DFT results

HSEsol predicts that α-B6O has a lattice constant a of 5.340 Å and a lattice constant c of 12.223 Å. Experimentally, it has a = 5.385, c = 12.32 Å (rhombohedral, alpha-boron related, hexagonal setting, powder X-ray diffraction).

DFT-LDA gives the indium bromide InBr [#63] a formation energy of -0.61 eV per atom. When InBr (Cmcm) is measured, the formation enthalpy is -175.3 kJ/mol (298 K).

MS2 predicts that the erbium aluminum oxide Er3Al5O12 [#230] has a volume of 10.6 Å³ per atom. In experiments on it, the volume is 10.72 Å³/atom (102 K, diffraction).

HSE gives the europium cadmium phosphide EuCd2P2 [#164] a lattice constant a of 4.344 Å and a lattice constant c of 7.202 Å. Experiment gives EuCd2P2 (P-3m1) a = 4.324, c = 7.179 Å (powder X-ray diffraction).

G0W0@r2SCAN gives the calcium zinc phosphide CaZn2P2 [#164] (geometry optimized with r2SCAN) a theoretical band gap of 1.88 eV.

DFT-LDA predicts that the europium selenide EuSe2 [#140] has a volume of 23.5 Å³ per atom.

vdW-DF2 predicts that hcp Re has a longitudinal speed of sound of 5.10 km/s, a transverse speed of sound of 2.75 km/s and a Debye temperature of 363 K. Experimentally, it has a longitudinal speed of sound of 5.33 km/s (ultrasonic), a transverse speed of sound of 2930 m/s (hcp) and a Debye temperature of 415 K (hcp).

B3LYP gives BaCuTeF [#129] (geometry optimized with r2SCAN) a theoretical band gap of 2.35 eV. Experiment gives it a band gap of 2.3 eV (P4/nmm, 298 K, bulk).

r2SCAN0 gives tetragonal CsO2 a spin moment of O of 0.32 μB.

HSE gives CeAl2 [Fd-3m] a magnetic moment of 0.43 μB per atom.

r2SCAN+D4 predicts that stannite-type Cu2CdSnSe4 has a lattice constant a of 5.829 Å and a lattice constant c of 11.417 Å. Experimentally, it has a = 5.832 Å (tetragonal).

BEEF-vdW, Reuss's bound, as under hydrostatic pressure predicts that the calcium copper oxide Ca2CuO3 [#71] has a bulk modulus of 100 GPa.

r²SCAN predicts that KY(TeO3)2 [#62] has a formation energy of -2.06 eV per atom.

r2SCAN0 predicts that corundum-type Mg4Nb2O9 has a static dielectric constant of 12.5. When Mg4Nb2O9 (P-3c1) is measured, the static permittivity is 11 (ceramic, microwave frequency).

optB88-vdW gives matlockite-type BaClF [P4/nmm] an isotropic shear modulus of 20.9 GPa, an isotropic Young's modulus of 54.8 GPa, an isotropic Poisson's ratio of 0.309, an elastic constant C11 of 77.1 GPa, an elastic constant C12 of 28.0 GPa and an elastic constant C13 of 38.0 GPa. As measured, it has a C11 of 71.9 GPa (sound velocities), a C12 of 28.2 GPa (sound velocities) and a C13 of 31.9 GPa (sound velocities).

LAK predicts that C14 CaMg2 has a lattice constant a of 6.230 Å and a lattice constant c of 10.014 Å. Experiment gives CaMg2 (P63/mmc) a = 6.225, c = 10.18 Å (hexagonal, X-ray diffraction).

rev-vdW-DF2 predicts that La2O2Te [I4/mmm] has a theoretical least direct gap of 2.15 eV.

r2SCAN+D4 predicts that marcasite-type OsAs2 has a lattice constant a of 5.408 Å, a lattice constant b of 6.193 Å and a lattice constant c of 3.028 Å. In the lab, it shows a = 5.406, b = 6.175, c = 2.994 Å (298 K, diffraction, on the paper's own axes).

OFR2 predicts that rock-salt SnTe (remark: negative for an imaginary frequency, though too near zero to be told from a real one; without LO-TO splitting) has a highest zone-center phonon of -16 cm⁻¹. Experimentally, it has a zone-centre TO phonon of 3.2 meV (rock salt, 4 K).

revTPSS gives BaAl4Se7 [Pc] a formation energy of -1.15 eV per atom.

G0W0@r2SCAN, plus r2SCAN's shift by spin-orbit coupling predicts that olivine-type Cd2GeO4 [#62] (geometry optimized with r2SCAN) has a theoretical band gap of 3.25 eV. Experimentally, it has a band gap of 3.15 eV (indirect).

r2SCANh gives YB6 [Pm-3m] a formation energy of -0.46 eV per atom.

DFT-LDA predicts that the nickel oxide NiO [#225] has a highest phonon at Γ with LO-TO splitting of 413 cm⁻¹ and a LO phonon at Γ of 413 cm⁻¹. Experiment gives it a zone-centre LO phonon of 580 cm⁻¹ (298 K, green NiO, infrared).

AM05 gives the lithium hydride LiH [#225] a lattice constant a of 4.005 Å. Experiment gives it a = 4.085 Å (NaCl type, 300 K, 6Li isotope).

GGA-PBEsol gives KF [Fm-3m] a volume of 18.7 Å³ per atom. Experiment gives it a volume of 19.11 Å³/atom (diffraction).

BLYP gives orthorhombic Bi2S3 (remark: it relaxed far from the starting structure; the highest polar mode's) a TO phonon at Γ of 284 cm⁻¹.

vdW-DF-cx gives BiTeCl [#186] a formation energy of -0.64 eV per atom. Experiment gives it a formation enthalpy of -165 kJ/mol (give or take 0.023, at 298 K, from vapour pressures).

PBE+D3 gives K3SmGa3B12S12I [P6322] a lattice constant a of 12.794 Å and a lattice constant c of 9.262 Å. Experiment gives it a = 12.921, c = 9.318 Å (293 K, diffraction).

HSE predicts that GdFeO3 [Pnma] (on the r2SCAN+D3 structure) (remark: on the structure from r²SCAN+D3, of the electrons alone, at long wavelengths) has a refractive index of 2.26 and a birefringence of 0.0400.

PBEsol, under hydrostatic pressure predicts that siderite (FeCO3) [R-3c] has a bulk modulus of 115 GPa. Measurements on it find a bulk modulus of 117 GPa (siderite, 300 K).

r²SCAN gives monoclinic K3YF6 a formation energy of -3.58 eV per atom.

DFT-LDA predicts that NaInO2 [R-3m] has a volume of 11.9 Å³ per atom.